How well do first-principles methods describe C6H20CuN4O6 (P-1)?

Volume. Calculations give 7.97 Å³/atom with r²SCAN+rVV10. Experiment gives 8.40 Å³/atom (167 K, diffraction).